Computed values

In2La2Ge (space group Cmcm); r2SCAN; V/N 29 A^3/atom
C30H26F8S2 (space group P-1); r²SCAN+rVV10; V/N 9 A^3/atom
BiY6Sb3Se2 (space group C2/m); r²SCAN+rVV10; V/N 28 A^3/atom
Nd4Na5Ge4O16F (space group I-4); r2SCAN; V/N 14 A^3/atom
LaCdSbO (space group P4/nmm); r2SCAN; V/N 23 A^3/atom
Pd9Sc2Te (space group P4/mmm); r2SCAN; V/N 16 A^3/atom
SnTlK2Cl5 (space group Cmc21); r²SCAN+rVV10; V/N 29 A^3/atom
NbHf2B6 (space group P6/mmm); r2SCAN; V/N 10 A^3/atom
Zn3Cu4MgLa2 (space group P-4m2); r2SCAN; V/N 19 A^3/atom
Al3Ni12Hf (space group P4/mmm); r2SCAN; V/N 11 A^3/atom
C4H8CdO6 (space group P21/c); r²SCAN+rVV10; V/N 9 A^3/atom; vs experiment: volume 9.97 Å³/atom (293 K, diffraction)
Heusler InAg2Sm; r2SCAN; V/N 22 A^3/atom; vs experiment: volume 21.45 Å³/atom (diffraction)
Eu(SO4)F (space group Pnma); r2SCAN; V/N 14 A^3/atom
Al2PdFe2B2 (space group Cmmm); r2SCAN; V/N 11 A^3/atom
Au2La2Sr (space group P4/mbm); r2SCAN; V/N 30 A^3/atom
PuY2K2S6 (space group C2/m); r²SCAN+rVV10; V/N 28 A^3/atom